First-principles data

KErBr₄ (P2/c, No. 13) / r2SCAN+rVV10 / volume 34.2 Å³ per atom
BeCdGe₂As₄ (I4̄, No. 82) / HSE06 / volume 22.4 Å³ per atom
LiGaO2 (Pna21) / HSE06 / volume 10.8 Å³ per atom; vs experiment: volume 10.75 Å³/atom (diffraction)
CrZn₁₆Sn₁₅Sb₁₆As₁₆ (P1, No. 1) / r2SCAN+rVV10 / volume 27.6 Å³ per atom